DFT results

Task: estimate the DFT (LDA) result for NiPS3 (space group C2/m) (-0.5% uniaxial strain along [100]).
Answer: magnetic moment per atom 0.00 Bohr magnetons per atom

Q: What does PET-OMat-S (machine-learned potential) give for ordered Mg$_{0.5}$Cd$_{0.5}$Se (space group P3m1)?
A: The lowest zone-centre optic mode frequency (negative when imaginary) is 46.78 cm-1.

Task: estimate the DFT (PBEsol) result for CrN (space group I4/mmm) (+1% uniaxial strain along [001]) (remark: doubtful).
Answer: electronic density of states near the Fermi level (within about 0.4 eV) 0.639 states/eV per atom

Q: What does DFT (PBEsol) give for ordered Cu$_{3}$Al$_{0.5}$Ga$_{0.5}$ (space group Pmm2) (at 10 GPa)?
A: The maximum first-shell bond length around copper is 2.537 angstrom and the relative change in volume ΔV/V$_{0}$ is -5.597 %.

Q: What does rev-vdW-DF2 give for PbSi3C (space group C2/m) (at 8 GPa)?
A: The cell parameter a is 10.99 angstrom, the unit cell dimension b is 3.022 angstrom, the c is 11.30 angstrom, the crystallographic density D$_{x}$ is 6.067 g/cm³, the mean NN distance is 2.073 angstrom and the shortest bond length from C to its first coordination sphere is 1.542 angstrom.

Task: estimate the PBE0@PBE result for SiCO$_{4}$ (space group P2$_{1}$) (+2.4% biaxial strain in the (010) plane, other dimensions held).
Answer: calculated energy gap 9.18 eV

Q: What does MACE-MPA-0 (machine-learned potential) give for ordered Cd$_{0.2}$Zn$_{0.8}$S$_{0.8}$Te$_{0.2}$ (space group R3m)?
A: The atomic volume is 23.1 A^3/atom.

In the lab, SrRuO3 (orthorhombic distorted perovskite (GdFeO3 type), Pnma) shows a saturation moment per atom of 0.28 μB (high-field magnetization).
Task: estimate the PW91 result for cubic SrRuO3 (space group Pm-3m) (remark: not the ground state).
Answer: magnetic moment per atom 0.38 Bohr magnetons per atom

Q: What does DFT (PBEsol) give for ordered Ta$_{0.5}$Nb$_{0.5}$P (space group Imm2) (-1% uniaxial strain along [100]) (remark: doubtful: the k-mesh, or the interpolation on it, may be too coarse)?
A: The lowest zone-centre optic mode frequency (negative when imaginary) is 162.4 cm-1.

Task: estimate the DFT (PBEsol) result for Sr$_{2}$ScNbO$_{6}$ (space group Amm2) (+3% biaxial strain in the (010) plane).
Answer: E$_{strained}$ − E$_{unstrained}$ 17.95 meV/atom and average in-plane stress (σ$_{xx}$ + σ$_{yy}$)/2 (tensile > 0) 6.967 GPa

Task: estimate the CHGNet 0.3.0 (machine-learned potential) result for TaVN$_{2}$ (space group P3m1) (at 3 GPa).
Answer: atomic volume 11.8 A^3/atom

Task: estimate the DFT (LDA) result for RuNi$_{2}$Cu (space group P$\bar{6}$m2).
Answer: electronic density of states near the Fermi level (within about 0.2 eV) 1.115 states/eV per atom and Fermi velocity averaged over the Fermi surface 3.113 10⁵ m/s